{"formula": "MoCoSi4", "sg": "P4/mmm", "xc": "SevenNet-l3i5 (machine-learned potential)", "average volume per atom [Å^3/atom]": 14.4}
{"formula": "Al", "xc": "GGA-PBEsol", "average volume per atom [Å^3/atom]": 16.1, "expt.": "volume 16.41 Å³/atom (diffraction)"}
{"formula": "La2InGaO6", "sg": "R3", "xc": "GGA-PBEsol", "average volume per atom [Å^3/atom]": 13.9}
{"formula": "zinc-blende AlAs", "sg": "F-43m", "xc": "PET-OMAD-S+D3(BJ) (machine-learned potential)", "average volume per atom [Å^3/atom]": 22.2, "expt.": "volume 22.67 Å³/atom (diffraction)"}
{"formula": "cubic double perovskite AlO6SbSr2", "xc": "r²SCAN", "average volume per atom [Å^3/atom]": 11.7}
{"formula": "GaGeInO7Si", "sg": "P1", "xc": "GGA-PBE", "average volume per atom [Å^3/atom]": 11.9}
{"formula": "ordered GaTe0.25Se0.75", "sg": "P2/m", "case": "+3% isotropic strain within the (001) plane", "xc": "r2SCAN+D3(BJ)", "average volume per atom [Å^3/atom]": 27.1}
{"formula": "Pb2TeS", "sg": "P4/mmm", "xc": "PET-OMAD-S (machine-learned potential)", "average volume per atom [Å^3/atom]": 30.0}
{"formula": "ReTe2", "sg": "Pa-3", "case": "+1.6% isotropic strain within the (110) plane", "xc": "CHGNet 0.3.0 (machine-learned potential)", "average volume per atom [Å^3/atom]": 23.9}
{"formula": "Cu3PS4", "sg": "Pm", "xc": "PET-OMAD-S (machine-learned potential)", "average volume per atom [Å^3/atom]": 17.0, "expt.": "Cu3PS4 (Pmn21): volume 17.52 Å³/atom (diffraction)"}
{"formula": "N3NbTa2", "sg": "Pmc21", "case": "+0.5% isotropic strain within the (100) plane", "xc": "PET-OMat-S (machine-learned potential)", "average volume per atom [Å^3/atom]": 11.7}
{"formula": "Li2NbO6Ta", "sg": "C2", "xc": "MACE-MPA-0+D3(BJ) (machine-learned potential)", "average volume per atom [Å^3/atom]": 12.0}
{"formula": "Ga2InN5Sc2", "sg": "R-3m", "case": "+2.25% isotropic strain within the (0001) plane", "xc": "GGA-PBE", "average volume per atom [Å^3/atom]": 11.5}
{"formula": "Al4As3Sb", "sg": "R3m", "case": "+2% biaxial strain in the (0001) plane", "xc": "PET-OMAD-S (machine-learned potential)", "average volume per atom [Å^3/atom]": 25.1}
{"formula": "NaLaTi2O6", "sg": "I-42m", "case": "-1.2% biaxial strain in the (100) plane", "xc": "SevenNet-l3i5+D3(BJ) (machine-learned potential)", "average volume per atom [Å^3/atom]": 11.4}
{"formula": "LaPrCl6", "sg": "P-6", "case": "+0.8% biaxial strain in the (0001) plane", "xc": "GGA-PBEsol", "average volume per atom [Å^3/atom]": 25.5}
{"formula": "C4Hf2MoTi", "sg": "C2/m", "xc": "PET-OMAD-S (machine-learned potential)", "average volume per atom [Å^3/atom]": 11.0}
{"formula": "rock-salt TeZn", "sg": "Fm-3m", "xc": "r²SCAN", "average volume per atom [Å^3/atom]": 23.6, "expt.": "TeZn (F-43m): volume 28.22 Å³/atom (diffraction)"}
{"formula": "gamma-TiAl", "sg": "P4/mmm", "xc": "GGA-PBEsol", "average volume per atom [Å^3/atom]": 15.8}
{"formula": "hexagonal diamond Si", "sg": "P63/mmc", "xc": "WC", "average volume per atom [Å^3/atom]": 20.2, "expt.": "Si (Fd-3m): volume 20.02 Å³/atom (diffraction)"}
{"formula": "HfIrO8Ru2", "sg": "Pmmm", "case": "+3% isotropic strain within the (100) plane", "xc": "MACE-MPA-0 (machine-learned potential)", "average volume per atom [Å^3/atom]": 11.9}
{"formula": "cubic CuS4Ti2", "case": "-2% isotropic strain within the (001) plane", "xc": "GFN1-xTB (tight binding)", "average volume per atom [Å^3/atom]": 17.5, "expt.": "unstrained CuS4Ti2 (Fd-3m): volume 17.89 Å³/atom (293 K, diffraction)"}
{"formula": "NaCl", "sg": "P63/mmc", "case": "started as wurtzite", "xc": "GGA-PBE", "average volume per atom [Å^3/atom]": 27.8, "expt.": "NaCl (Fm-3m): volume 22.43 Å³/atom (298 K, diffraction)"}
{"formula": "Br6CuPbRb2", "sg": "Fm-3m", "xc": "r²SCAN", "average volume per atom [Å^3/atom]": 32.9}
{"formula": "O5Ta2", "sg": "I4/mmm", "xc": "PET-OMat-S (machine-learned potential)", "average volume per atom [Å^3/atom]": 19.3, "expt.": "O5Ta2 (Pmmm): volume 12.73 Å³/atom (diffraction)"}
{"formula": "GeO4Ti", "sg": "Cmmm", "case": "-0.5% isotropic strain within the (010) plane", "xc": "rigid-ion Morse (force field)", "average volume per atom [Å^3/atom]": 9.9}
{"formula": "pyrargyrite (Ag3S3Sb)", "case": "-0.8% isotropic strain within the (0001) plane", "xc": "GGA-PBEsol", "average volume per atom [Å^3/atom]": 21.2, "expt.": "unstrained Ag3S3Sb (R3c): volume 21.94 Å³/atom (diffraction)"}
{"formula": "BiTi", "sg": "Fm-3m", "xc": "MACE-MPA-0 (machine-learned potential)", "average volume per atom [Å^3/atom]": 23.4}
{"formula": "AlGaS6Sc2", "sg": "R3", "case": "+2% [0001] uniaxial strain", "xc": "GGA-PBEsol", "average volume per atom [Å^3/atom]": 19.4}
{"formula": "ordered Hf0.8Zr0.2C", "sg": "R-3m", "case": "-0.75% isotropic strain within the (0001) plane", "xc": "GGA-PBEsol", "average volume per atom [Å^3/atom]": 12.2}
{"formula": "ordered Si1.5Ge0.5C", "sg": "P3m1", "case": "under an applied pressure of 1.5 GPa", "xc": "rev-vdW-DF2", "average volume per atom [Å^3/atom]": 13.7}
{"formula": "O4SiTi", "sg": "F-43m", "case": "+1.5% isotropic strain within the (001) plane", "xc": "GGA-PBE", "average volume per atom [Å^3/atom]": 21.1}